First-principles data

Measurements on FeP (Pnma) find an ordered moment of 0.46 μB (MnP-type orthorhombic, helimagnetic, for Fe, neutron diffraction). According to AM05, MnP-type iron monophosphide [#62] has a density of states within about 0.2 eV of the Fermi level of 0.329 states/eV per atom and a largest spin moment on one atom of 0.557 μB.
At the PET-MAD-S 1.6 (machine-learned potential) level, GeSiC2 [P63mc] shows a volume of 11.1 Å³/atom.
When unstrained Te (P3121) is measured, the volume is 34.00 Å³/atom (diffraction). At the LDA level, trigonal tellurium [#152] (uniaxial [11$\bar{2}$0] strain of -1.5%) shows a volume of 31.9 Å³/atom.
When PbTe (Fm-3m) is measured, the volume is 33.60 Å³/atom (diffraction). At the GFN1-xTB (tight binding) level, rock-salt lead telluride [#225] shows a volume of 30.2 Å³/atom.
At the r2SCAN level, Cd$_3$SiGe$_2$N$_6$ [#12] shows a calculated band gap of 0.99 eV.
At the PBE level, an ultrathin sheet of FeBiSbTe$_4$ shows a net moment of 0.56 μB/atom.
At the PBEsol level, PdMnSbBi [#156] (under biaxial strain of +1.5% in the (0001) plane, other dimensions fixed) shows a density of states within about 0.4 eV of the Fermi level of 0.621 states/eV per atom, a largest spin moment on one atom of 3.488 μB, an energy relative to the unstrained cell of 4.404 meV/atom and a mean in-plane stress, positive in tension of 2.271 GPa.
At the PBE level, TaMoGe2Si2 [Amm2] shows a density of 8.791 g/cm³, a mean distance to the nearest neighbour of 2.693 Å, a lattice constant a of 4.688 Å, a lattice constant b of 4.694 Å, a lattice constant c of 8.211 Å and a mean distance from the Ta site to its 10 nearest neighbours of 2.716 Å.
As measured, SiO2 (P42/mnm) has a density of 4.3 g/cm³ (stishovite, approximate) and a = 4.18 Å (stishovite, 296 K, X-ray diffraction). At the PBEsol level, stishovite (silica) [#136] shows a density of 4.180 g/cm³, a mean distance to the nearest neighbour of 1.774 Å, a lattice constant a of 4.210 Å, a lattice constant c of 2.693 Å and a shortest distance from Si to another atom of 1.774 Å.
At the LDA level, LiPdGa$_2$ [#123] (P4/mmm ordered phase, 33% dissimilar pairs) (remark: doubtful: it includes the strain energy of another functional's geometry) shows an energy relative to the Fm-3m order of 70.06 meV/atom.
At the r2SCAN level, MgSnGe2N4 [Cm] (at 20 GPa) (remark: doubtful) shows a hole mass (harmonic mean over directions) of 0.731 m_e.
At the PET-OMat-S (machine-learned potential) level, Ru$_2$RhCo [#25] (ε$_{biax}$ = +1% in the (001) plane) shows a volume of 13.3 Å³/atom.
According to PBEsol, Si$_3$Ge$_2$Sn [#156] has a lattice constant a of 4.016 Å, a lattice constant c of 9.905 Å, a density of 4.180 g/cm³ and a mean distance to the nearest neighbour of 2.427 Å.
At the PBEsol level, Ta6NbC7 [R-3m] (at 3 GPa) shows a lattice constant a of 3.134 Å, a lattice constant c of 53.72 Å, a density of 13.77 g/cm³, a mean distance to the nearest neighbour of 2.213 Å, a shortest distance from Nb to its first shell of neighbours of 2.224 Å and a longest distance from Nb to its first shell of neighbours of 2.224 Å.
At the PBE level, Mg2CdZn2O5 [R3m] (-2% uniaxial strain along [11-20]) shows a mean electron mass of 0.22 m_e.
At the PBEsol level, a freestanding sheet of iron cobalt telluride (FeCoTe2) (remark: doubtful) shows a lattice constant a of 3.767 Å, a mean distance to the nearest neighbour of 2.463 Å, a height between the outermost atoms of 3.173 Å, a shortest distance from Fe to its first shell of neighbours of 2.463 Å and a longest distance from Fe to its first shell of neighbours of 2.664 Å.
At the SevenNet-0+D3(BJ) (machine-learned potential) level, BiSb$_3$SeTe$_5$ [#8] (remark: without LO-TO splitting) shows a top optical phonon of 168 cm-1.
As measured, MnTe (P63/mmc) has an optical gap of 1.35 eV (hexagonal, 80 K, optical absorption). According to revTPSS, hexagonal manganese telluride (remark: doubtful: so small a gap may close between the k-points) has a calculated band gap of 0.08 eV.
According to BLYP, MgCd$_3$O$_4$ [#156] has a volume of 16.4 Å³/atom.
According to PET-MAD-S 1.6 (machine-learned potential), VAl5 [R-3c] has a bulk modulus of 106 GPa.
At the PBE+U level, CsAgVF6 [Imma] shows an energy of formation of -2.70 eV/atom.
In experiments on Cs (Im-3m), the volume is 111.66 Å³/atom (78 K, diffraction). At the PET-OMAD-S (machine-learned potential) level, cesium [#229] shows a volume of 104.5 Å³/atom.
At the MS2 level, TaW [#166] shows a density of states within about 0.2 eV of the Fermi level of 1.085 states/eV per atom and a mean Fermi velocity of 5.002 10⁵ m/s.
In the lab, ZnGeN2 (Pna21) shows a highest zone-centre phonon of 785.9 cm⁻¹ (single crystal, polarized micro-Raman). According to PBE+D3(BJ), zinc germanium nitride [#160] (remark: without LO-TO splitting) has a top optical phonon of 762 cm-1.
According to PBEsol, SrCaF4 [R-3m] (-1.5% biaxial strain in the (0001) plane) has an energy relative to the unstrained cell of 2.641 meV/atom and a mean in-plane stress, positive in tension of -1.955 GPa.
At the r2SCAN+D3(BJ) level, Bi$_4$AsO$_4$I [#12] shows a hole mass (harmonic mean over directions) of 0.217 m_e.
According to PBE+D3(BJ), TaTiS2Se2 [C2/m] has a density of states within about 0.2 eV of the Fermi level of 0.416 states/eV per atom.
At the PBE+U level, Na$_2$CoSnO$_4$ [#7] shows a volume of 15.2 Å³/atom.
According to LDA, GaAlNAs [Pmm2] (+2.25% biaxial strain in the (001) plane) has a density of states within about 0.2 eV of the Fermi level of 0.132 states/eV per atom.
According to HSE06, BaYbPI [R3m] (remark: 4f levels left out) has a calculated smallest direct gap of 2.223 eV.
According to LDA, HfZrAs$_4$ [#31] (under biaxial strain of +3% in the (100) plane, other dimensions fixed) has a density of states within about 0.4 eV of the Fermi level of 0.177 states/eV per atom, an energy relative to the unstrained cell of 28.62 meV/atom and a mean in-plane stress, positive in tension of 8.091 GPa.
According to PBE, hexagonal yttrium orthoaluminate (remark: doubtful: it includes the strain energy of another functional's geometry) has an energy relative to the Pm-3m structure of -57.48 meV/atom.